Computed values

Crystal	Space group	observed	Theory	Energy of formation [eV per atom]
La₂O₂(CO₃)	#15	-	r²SCAN	-3.05
Cd₂Os₂O₇	#227	-	r²SCAN	-1.24
NaHgPO₄	#63	-	r²SCAN	-1.89
NbSe₂Br₂	#12	-	r2SCAN+rVV10	-0.90
alpha-MnMoO4-type CrVO₄	-	-	r2SCAN+U	-2.35
Li₄P₂S₆	#164	-	r²SCAN	-1.02
Sr₃TiVO₇	#107	-	r2SCAN+U	-3.20
Ag₂HgSnTe₂S₂	#42	-	r2SCAN+rVV10	-0.19
CoGe₂F₆	#15	-	r2SCAN+U	-2.18
Ba₂VO₄	#139	-	r2SCAN+U	-2.94
ZnC4N6	Pnma	-	r2SCAN+rVV10	0.22
NaZnZr₂F₁₁	#12	-	r²SCAN	-3.64
Pt2Al3	P-3m1	formation enthalpy -475 kJ/mol (quoted from the de Boer and Pretorius compilations)	r²SCAN	-1.08
Ba₃NbF₁₀	#63	-	r²SCAN	-3.94
HoPS	#62	-	r²SCAN	-1.81
BaYFe2O5	Pmma	-	r2SCAN+U	-2.61
CsTa3O6(SeO3)2	P-3m1	-	r²SCAN	-2.32
Ba3SrF8	I4/mmm	-	r²SCAN	-4.19
La₃Ga₃Al₂SnO₁₄	#150	-	r²SCAN	-2.91
BeCdSi₂P₄	#82	-	r²SCAN	-0.32
HgIn₄P₄S	#160	-	r2SCAN+rVV10	-0.34
NaInCr₂O₈·2H₂O	#12	-	r²SCAN	-1.61
CaI₂	#164	formation enthalpy -128.3 kcal/mol (298 K)	r2SCAN+rVV10	-1.85
kesterite Ag₂ZnSnTe₄	-	-	r2SCAN+rVV10	-0.23